| Compound | Space group | System | observed | Theory | Average volume per atom [Å³/atom] |
|---|---|---|---|---|---|
| magnesium bismuth nitride MgBi$_{2}$N | P6$_{3}$/mmc | - | - | PBEsol | 21.6 |
| intermetallic TiPt$_{6}$Sn | P4/mmm | - | - | HSE06 | 15.6 |
| intermetallic MgTi$_{3}$Ru$_{4}$ | R$\bar{3}$m | +2% isotropic strain within the (0001) plane | - | PET-OMat-S (machine-learned potential) | 15.0 |
| lithium magnesium platinum antimonide LiMgPtSb | F$\bar{4}$3m | - | - | BLYP | 18.6 |
| NiSi2P3 | Imm2 | +1.5% uniaxial strain along [001] | - | PET-MAD-S 1.6 (machine-learned potential) | 17.3 |
| fcc Ar | Fm-3m | at 4.5 GPa | - | vdW-DF-cx | 25.9 |
| intermetallic Mo$_{8}$Al | C2/m | - | - | TM | 15.5 |
| C$_{10}$H$_{8}$N$_{2}$ | P2$_{1}$/c | at 1.5 gigapascals | C10H8N2 (P21/c) at ambient pressure: volume = 10.67 Å³/atom (100 K, diffraction) | PET-MAD-S 1.6+D3(BJ) (machine-learned potential) | 9.1 |